At the HSE06 level, Sr3PbO4 (Amm2, No. 38) ((100)-plane biaxial strain: +4.5%) shows a computed band gap of 2.86 eV.
According to PBEsol, TaZrCN (R3m) has a heat of formation of -1.23 eV atom⁻¹.
According to PBEsol, SrCuGe (I41md, No. 109) has a lowest zone-center optical phonon frequency (negative if imaginary) of 88.21 1/cm.
According to PET-OMAD-S+D3(BJ) (machine-learned potential), SnInBiSe (P3m1, No. 156) has a G_VRH of 13.23 GPa, a Hill Young's modulus EH of 35.74 GPa, an elastic modulus C11 of 62.29 GPa, an elastic modulus C12 of 28.92 GPa, an elastic modulus C13 of 31.31 GPa and an elastic modulus C33 of 52.42 GPa.
According to r2SCAN, La2AgAl7 (P-4m2) has a length of lattice vector a of 4.356 Å, a lattice constant c of 11.13 Å, a D_calc of 4.517 g/cm3 and a mean NN distance of 2.744 Å.
According to LDA, In4BAs2PSb2 (Cm, No. 8) has a cell volume per atom of 25.8 Å³/atom.
At the PET-MAD-S 1.6+D3(BJ) (machine-learned potential) level, ZnAsInS4 (Imma, No. 74) shows a lowest zone-center optical phonon frequency (negative if imaginary) of -39.41 1/cm.
According to r2SCAN, TiAuZn2 (F-43m) has an electron-phonon resistivity at 300 K of 39.4 micro-ohm cm.
According to rVV10, PtSeTe (C2/m, No. 12) (remark: without LO-TO splitting) has a top zone-centre optical mode of 193 1/cm.
According to r2SCAN, beta-cristobalite SiO2 (I-42d) has a heat of formation of -3.05 eV atom⁻¹. As measured, SiO2 (amorphous, vitreous) has a formation enthalpy of -903.49 kJ/mol (298 K).
At the PBEsol level, scheelite-type strontium tungsten oxide shows a heat of formation of -2.71 eV atom⁻¹. In the lab, it shows a formation enthalpy of -393 kcal/mol (298 K).
According to DD-r2SCANH+SOC, NaBaBO3 (C2/m, No. 12) has a computed smallest direct gap of 7.400 eV.
At the HSE06+D3(BJ) level, α-Bi2SeO5 (Aem2, No. 39) (under uniaxial strain of +0.8% in the [001] direction) shows a computed smallest direct gap of 4.129 eV.
At the LDA level, LiCuSc2Te4 (I-42m) shows a heat of formation of -0.75 eV atom⁻¹.
According to SevenNet-0 (machine-learned potential), CuAl2Se3Br (Cm, No. 8) (remark: without LO-TO splitting) has a top zone-centre optical mode of 380 1/cm.
At the CAM-B3LYP level, B2PSb (R3m) shows a computed band gap of 3.78 eV.
At the SCAN level, Ag4In (C2/m) shows a computed band gap of 0.00 eV.
At the HSE06 level, tin(IV) oxide (SnO2) (Pnma, No. 62) (in the PbO2 lattice) (remark: without LO-TO splitting) shows a top zone-centre optical mode of 635 1/cm. As measured, unstrained SnO2 (rutile, P42/mnm) has a highest zone-centre phonon of 776 cm⁻¹ (B2g Raman).
At the WC level, scheelite-type BaMoO4 (I41/a) shows a cell volume per atom of 16.5 Å³/atom. As measured, it has a volume of 16.67 Å³/atom (298 K, diffraction).
According to LDA, SrPbHf2O6 (Imm2, No. 44) has a CBM effective mass of 0.48 m_0.
At the r2SCAN level, NaIrTe2 (P63/mmc, No. 194) shows a D_calc of 7.488 g/cm3, a mean NN distance of 2.844 Å, a length of lattice vector a of 4.041 Å, a lattice constant c of 14.75 Å and a mean distance between the sodium site and the 6 closest atoms of 3.315 Å.
According to rVV10, stannic sulfide (SnS2) (R-3m, No. 166) (remark: without LO-TO splitting) has a top zone-centre optical mode of 330 1/cm. When SnS2 (P-3m1) is measured, the highest zone-centre phonon is 339 cm⁻¹ (single crystal, room-temperature far-infrared reflectivity).
According to PET-MAD-S 1.6 (machine-learned potential), Ga2AlAsN2 (P3m1, No. 156) has a lowest zone-center optical phonon frequency (negative if imaginary) of 88.28 1/cm.
According to r2SCAN, InAlSb2 (R3m, No. 160) ((0001)-plane biaxial strain: +1.5%) has a length of lattice vector a of 4.569 Å, a lattice constant c of 21.89 Å, a D_calc of 4.850 g/cm3, a mean NN distance of 2.729 Å, a distance from antimony to the closest atom in its first coordination shell of 2.672 Å and a distance from antimony to the furthest atom in its first coordination sphere of 2.841 Å.
At the PBEsol level, BaAgSi2P3 (P21/m, No. 11) (in the BaCuSi2P3 lattice) (remark: doubtful) shows an average electronic part of the relative permittivity of 11.76 and an isotropically averaged refractive index n(λ → ∞) of 3.430.
According to HSE06+D3(BJ), Hf2ZrS5Se (Cm, No. 8) has a heat of formation of -1.82 eV atom⁻¹.
At the r2SCAN level, AuSbSe2 (R-3m, No. 166) shows a computed band gap of 0.00 eV.
At the PET-OMat-S (machine-learned potential) level, Ga4AlSb5 (Imm2, No. 44) shows a bulk modulus of 47 GPa.
At the WC level, Mo3W (Pm-3n) shows a DOS near EF (about ±0.4 eV) of 0.636 states/eV per atom.
At the PBE0 level, AgCd2InS4 (I-42m, No. 121) shows an elastic modulus C33 of 71.25 GPa, an elastic modulus C44 of 26.24 GPa, a ν (Hill average) of 0.360, a polycrystalline P-wave velocity of 4.153 km s⁻¹, a polycrystalline transverse sound velocity of 1.940 km s⁻¹ and a Debye temperature derived from elastic moduli of 222.1 K.
According to TM, Be2Ge2BiSb3 (C2, No. 5) (remark: doubtful: it includes the strain energy of another functional's geometry) has a heat of formation of 0.15 eV atom⁻¹.
According to PET-OMAD-S (machine-learned potential), PbGeSi4 (Imm2, No. 44) has a cell volume per atom of 23.2 Å³/atom.